Computed values

MgPt5 (Cmmm), +1.5% uniaxial strain along [100] by HSE06 (remark: without LO-TO splitting) → highest zone-center phonon frequency 289 cm-1
fluorine (No. 12) by r2SCAN+D3(BJ) (remark: without LO-TO splitting) → highest zone-center phonon frequency 1035 cm-1
1T-hafnium disulfide, at 8 GPa by HSE06+D3 (remark: without LO-TO splitting) → highest zone-center phonon frequency 376 cm-1; vs lab value: HfS2 (P-3m1) at ambient pressure: highest zone-centre phonon = 338 cm⁻¹ (Raman at room temperature)
dimolybdenum nitride (No. 166), at 8 GPa by HISS (remark: without LO-TO splitting) → highest zone-center phonon frequency 710 cm-1
intermetallic Fe₇Ga (No. 139), +3% biaxial strain in the (110) plane, other dimensions held by MACE-MPA-0 (machine-learned potential) (remark: without LO-TO splitting) → highest zone-center phonon frequency 237 cm-1
yttrium scandium indium nitride (YScIn₂N₄) (No. 8) by PET-OMAD-S (machine-learned potential) (remark: without LO-TO splitting) → highest zone-center phonon frequency 571 cm-1
calcium iridium silicide (Ca₂IrSi) (No. 38) by PBEsol (remark: without LO-TO splitting) → highest zone-center phonon frequency 418 cm-1
Pb₂HfGeN₄ (No. 8), on the lattice of Sn2HfGeN4 by PBEsol (remark: without LO-TO splitting) → highest zone-center phonon frequency 839 cm-1
Ga₃AlNSb₃ (No. 8) by PBEsol (remark: without LO-TO splitting) → highest zone-center phonon frequency 631 cm-1
SiSTe (No. 166), +0.75% biaxial strain in the (0001) plane by rVV10 (remark: without LO-TO splitting) → highest zone-center phonon frequency 389 cm-1
BaLaCuS₂Se (No. 63) by PET-MAD-S 1.6 (machine-learned potential) (remark: without LO-TO splitting) → highest zone-center phonon frequency 272 cm-1
lanthanum scandium sulfide (LaScS₃) (No. 63) by r²SCAN (remark: without LO-TO splitting) → highest zone-center phonon frequency 357 cm-1
red lead (No. 55), +1.5% biaxial strain in the (100) plane by PBEsol (remark: without LO-TO splitting) → highest zone-center phonon frequency 484 cm-1; vs lab value: unstrained Pb3O4 (minium, P42/mbc): highest zone-centre phonon = 548 cm⁻¹ (powder, 295 K, micro-Raman)
Cu₂ZnSnSeTe₃ (No. 8) by PET-OMat-S (machine-learned potential) (remark: without LO-TO splitting) → highest zone-center phonon frequency 192 cm-1
CoNiGe4 (R-3m) by HSE06 (remark: without LO-TO splitting) → highest zone-center phonon frequency 255 cm-1
intermetallic NbZn₂Ga (No. 123), -1.5% uniaxial strain along [100] by PBEsol (remark: without LO-TO splitting) → highest zone-center phonon frequency 260 cm-1